Calculated properties

With PBEsol, we obtain for fergusonite LaNbO4 (at 8 gigapascals) an a-axis lattice constant of 7.107 Å, a lattice constant b of 11.10 Å, a lattice constant c of 5.072 Å, a ρ_calc of 6.380 g/cm^3, an average nearest-neighbor distance of 1.964 Å and a smallest first-neighbour distance of lanthanum of 2.383 Å. In experiments on LaNbO4 (C2/c), a = 7.358, b = 11.538, c = 5.213 Å (single crystal, single-crystal X-ray diffraction, on the paper's own axes). In experiments on LaNbO4 (monoclinic, C2/c) at ambient pressure, the density is 5.906 g/cm³ (powder, X-ray density, XRD unit cell).

Calculations on CaMg2Sb2 (space group P-3m1) with PBEsol yield an a-axis lattice constant of 4.642 Å, a lattice constant c of 7.463 Å, a ρ_calc of 3.960 g/cm^3, an average nearest-neighbor distance of 2.920 Å, a smallest first-neighbour distance of antimony of 2.843 Å and a longest Sb bond length in the first coordination shell of 3.230 Å. In the lab, CaMg2Sb2 (P-3m1) shows a = 4.649, c = 7.561 Å (polycrystal, powder X-ray diffraction) and a density of 3.95 g/cm³ (Al2CaSi2 type, direct density measurement).

With PBEsol, we obtain for tetragonal RuIr (space group P4/mmm) an a-axis lattice constant of 2.681 Å, a lattice constant c of 3.804 Å, a ρ_calc of 17.80 g/cm^3 and an average nearest-neighbor distance of 2.681 Å.

Calculations on KMgH3 (space group Pm-3m) (-2.25% uniaxial strain along [111]) with PBEsol yield an a-axis lattice constant of 3.946 Å, a ρ_calc of 1.795 g/cm^3, an average nearest-neighbor distance of 2.132 Å, a smallest first-neighbour distance of magnesium of 1.973 Å, a longest Mg bond length in the first coordination shell of 1.973 Å and an avg. transverse strain ε_T of 0.281 %. When unstrained KMgH3 (Pm-3m) is measured, a = 4.028 Å (293 K, X-ray powder diffraction).

Calculations on Nb2SC MAX phase with PBEsol yield an a-axis lattice constant of 3.268 Å, a lattice constant c of 11.56 Å, a ρ_calc of 7.139 g/cm^3 and an average nearest-neighbor distance of 2.291 Å. As measured, it has a = 3.279, c = 11.49 Å (293 K, powder XRD).

With PBEsol, we obtain for KZnAs (space group P63/mmc) (+1% uniaxial strain along [0001]) an a-axis lattice constant of 4.194 Å, a lattice constant c of 10.27 Å, a ρ_calc of 3.810 g/cm^3, an average nearest-neighbor distance of 2.790 Å, a smallest first-neighbour distance of arsenic of 2.421 Å and a longest As bond length in the first coordination shell of 2.421 Å. In the lab, unstrained KZnAs (P63/mmc) shows a = 4.23, c = 10.234 Å (diffraction).

Calculations on zinc-blende AlP (space group F-43m) (at 4 GPa) with PBEsol yield an a-axis lattice constant of 5.391 Å, a ρ_calc of 2.457 g/cm^3, an average nearest-neighbor distance of 2.334 Å, a smallest first-neighbour distance of aluminum of 2.334 Å, a longest Al bond length in the first coordination shell of 2.334 Å and a relative volume variation of -4.133 %. Measurements on AlP (F-43m) at ambient pressure find a = 5.46 Å (300 K) and a density of 2.38 g/cm³ (298 K).

With r2SCAN, we obtain for monoclinic ZnWO4 (space group P2/c) an a-axis lattice constant of 4.680 Å, a lattice constant b of 5.731 Å, a lattice constant c of 4.936 Å, a ρ_calc of 7.859 g/cm^3, an average nearest-neighbor distance of 1.878 Å and a β (conventional cell) of 90.59 deg. Measurements on ZnWO4 (P2/c) find a = 4.698, b = 5.722, c = 4.928 Å (powder XRD, on the paper's own axes) and a density of 7.8 g/cm³ (experimental density).

Calculations on xenotime-type LuPO4 (at 3 gigapascals) with PBEsol yield an a-axis lattice constant of 6.744 Å, a lattice constant c of 5.931 Å, a ρ_calc of 6.646 g/cm^3, an average nearest-neighbor distance of 1.658 Å, a smallest first-neighbour distance of oxygen of 1.544 Å and a longest O bond length in the first coordination shell of 1.544 Å. In experiments on LuPO4 (I41/amd) at ambient pressure, a = 6.792, c = 5.954 Å (diffraction) and the density is 6.5 g/cm³ (single crystal, Ce-activated).

Calculations on tetragonal Co2ZrSi2 (space group I4/mmm) (at 20 gigapascals) with PBEsol yield an a-axis lattice constant of 3.600 Å, a lattice constant c of 9.336 Å, a ρ_calc of 7.281 g/cm^3, an average nearest-neighbor distance of 2.290 Å, a smallest first-neighbour distance of cobalt of 2.166 Å and a longest Co bond length in the first coordination shell of 2.166 Å.

Calculations on delta-HfN with PBEsol yield an a-axis lattice constant of 4.501 Å, a ρ_calc of 14.02 g/cm^3, an average nearest-neighbor distance of 2.251 Å and a mean Hf–neighbor distance (6 nearest neighbors) of 2.251 Å. In experiments on it, a = 4.52 Å (experimental value quoted from Structure Reports) and the density is 14 g/cm³.

Calculations on trigonal GaAlP2 (space group P3m1) with PBEsol yield an a-axis lattice constant of 3.844 Å, a lattice constant c of 6.329 Å, a ρ_calc of 3.253 g/cm^3 and an average nearest-neighbor distance of 2.358 Å.